First-principles data

Measurements on Co (cubic close-packed (fcc), nanocrystalline, Fm-3m) find an ordered moment of 1.8 μB (film, 21.6 nm, for Co, 300 K, SQUID magnetometry). Within r2SCAN, Co (space group Fm-3m) is found to have an electronic DOS in a window of about ±0.2 eV centered on the Fermi energy of 0.659 states/eV per atom, a ⟨v$_{F}$⟩ of 5.419 10⁵ m/s, a spin polarisation of the electronic states near the Fermi level of -60.55 % and a largest single-site spin moment (m$_{max}$) of 1.965 Bohr magnetons. Within vdW-DF-cx, TiPdGe (space group P$\bar{6}$2m) is found to have an electronic DOS in a window of about ±0.2 eV centered on the Fermi energy of 0.471 states/eV per atom. Within PBEsol, TiTaNbRu$_{3}$ (space group Pmm2) (at 8 GPa) is found to have an atomic volume of 14.6 Å³ per atom. NiCuSn$_{2}$ (space group P$\bar{3}$m1) (on the lattice of AuCuSn2) was studied in PBE, where its calculated E$_{g}$ equals 0.00 eV. Within PBEsol, CaCeFe2O6 (space group R32) (at 8 GPa) (remark: doubtful) is found to have an electronic DOS in a window of about ±0.2 eV centered on the Fermi energy of 0.809 states/eV per atom and a spin polarisation of the electronic states near the Fermi level of -63.17 %. Experimentally, unstrained MgSiO3 (orthopyroxene, Pbca) has a density of 3.204 g/cm³. Within PBEsol, high-temperature clinoenstatite (MgSiO$_{3}$) (space group C2/c) (+1% uniaxial strain along [010]) is found to have an a of 10.05 angstrom, a b-axis length of 8.816 angstrom, a c of 5.308 angstrom, a crystallographic density D$_{x}$ of 3.066 g cm⁻³, an average distance from each atom to its closest neighbor of 1.704 angstrom and a minimum first-shell distance around Mg of 2.015 angstrom. Within PBE, NaCaAsO$_{4}$ (space group Pnma) (+4.5% biaxial strain in the (001) plane) (remark: without LO-TO splitting) is found to have an ω$_{max}$(Γ) of 813 1/cm. In experiments on RuTa (Pm-3m), the volume is 16.19 Å³/atom (diffraction). Within TPSS, CsCl-type RuTa is found to have an atomic volume of 15.7 Å³ per atom. ScInAl$_{2}$N$_{4}$ (space group P3m1) was studied in PBEsol, where its static k value equals 11.3. HfPtSi (space group F$\bar{4}$3m) was studied in MACE-MPA-0 (machine-learned potential), where its frequency of the lowest Γ-point optical mode (negative values denote imaginary frequencies) equals 174.1 1/cm. BaAlSi (space group P-6m2) was studied in PBEsol, where its atomic volume equals 26.9 Å³ per atom. V$_{2}$MnSi (space group Fm$\bar{3}$m) was studied in MACE-MPA-0 (machine-learned potential), where its v$_{L}$ (polycrystal) equals 5.643 km s⁻¹, its polycrystalline shear wave velocity equals 1.786 km s⁻¹ and its θ$_{D}$ from the mean sound velocity equals 264.5 K. Ga$_{2}$ScB$_{3}$P$_{6}$ (space group P3m1) was studied in rev-vdW-DF2, where its crystallographic density D$_{x}$ equals 3.409 g cm⁻³, its average distance from each atom to its closest neighbor equals 2.183 angstrom, its a equals 3.315 angstrom, its c equals 20.60 angstrom and its ⟨d⟩ from the Sc site to its 6 NNs equals 2.624 angstrom. Within PBE+U, Cd$_{2}$FeAsO$_{6}$ (space group Cmc2$_{1}$) is found to have a formation energy from the elements of -1.50 eV atom⁻¹. YAlPAs (space group Pmm2) was studied in PET-OMat-S (machine-learned potential), where its formation energy from the elements equals -0.69 eV atom⁻¹. SrZnVO$_{4}$ (space group I4mm) was studied in BLYP (remark: doubtful: it includes the strain energy of another functional's geometry), where its formation energy from the elements equals -2.33 eV atom⁻¹. Cd$_{3}$SiGe$_{2}$N$_{6}$ (space group C2/m) was studied in PBEsol, where its atomic volume equals 10.6 Å³ per atom. Measurements on unstrained ZnSe (zincblende, F-43m) find a hole mass of 0.6 m_e. Within WC, wurtzite ZnSe (-3% biaxial strain in the (0001) plane) is found to have a directional harmonic mean hole mass ⟨1/m$_{h}$*⟩⁻¹ of 0.235 m0. ScBiFe$_{2}$O$_{6}$ (space group R3) (-1.5% biaxial strain in the (0001) plane) was studied in MACE-MPA-0 (machine-learned potential), where its atomic volume equals 12.1 Å³ per atom. Within r2SCAN, Ta$_{3}$W$_{2}$C$_{5}$ (space group I4/mmm) (+0.8% biaxial strain in the (001) plane) is found to have an electronic DOS in a window of about ±0.2 eV centered on the Fermi energy of 0.352 states/eV per atom. Gd2PrRu (space group Pnma) was studied in PBE+U, where its formation energy from the elements equals -0.20 eV atom⁻¹. Within LDA (VWN), Ru$_{4}$Pd (space group P$\bar{3}$m1) is found to have an electronic DOS in a window of about ±0.2 eV centered on the Fermi energy of 0.983 states/eV per atom. Experiment gives unstrained AlPO4 (phase not stated) an optical gap of 8.1 eV. Within PBEsol, AlPO4 (space group I-4) (-1.5% biaxial strain in the (001) plane) is found to have a calculated E$_{g}$ of 5.81 eV. A sheet of Hf3ZrSe7Te (+1.2% biaxial strain in its plane) was studied in PBEsol, where its average distance from each atom to its closest neighbor equals 2.676 angstrom, its thickness d from the bottommost to the topmost atom equals 3.440 angstrom, its minimum first-shell distance around Hf equals 2.646 angstrom and its first-shell Hf bond distance (max.) equals 2.894 angstrom. WTiS$_{4}$ (space group Imma) (at 20 GPa) was studied in PBEsol, where its atomic volume equals 14.6 Å³ per atom. Within r2SCAN, HfTa$_{3}$C$_{4}$ (space group Pm$\bar{3}$m) (at 5 GPa) (remark: without LO-TO splitting) is found to have an ω$_{max}$(Γ) of 670 1/cm. Nb$_{2}$SeTe$_{3}$ (space group P3m1) was studied in PBE+D3(BJ), where its bulk modulus equals 43 GPa. TiBiMn$_{2}$O$_{6}$ (space group R3) was studied in revPBE (remark: doubtful: it includes the strain energy of another functional's geometry), where its formation energy from the elements equals -1.78 eV atom⁻¹. Within r2SCAN, In$_{2}$NAs (space group Pmn2$_{1}$) is found to have an atomic volume of 21.1 Å³ per atom. A 2D form of MnFeTe$_{2}$ was studied in PBEsol, where its a equals 3.592 angstrom, its average distance from each atom to its closest neighbor equals 2.545 angstrom, its thickness d from the bottommost to the topmost atom equals 3.623 angstrom, its minimum first-shell distance around Fe equals 2.540 angstrom and its first-shell Fe bond distance (max.) equals 2.551 angstrom. A 2D form of CdNi$_{2}$Br$_{6}$ was studied in PBE+U, where its electron affinity (EA) equals 4.37 eV. Within PBEsol, MnFePtNi (space group Pmmm) (+3% uniaxial strain along [001]) is found to have an atomic volume of 12.4 Å³ per atom.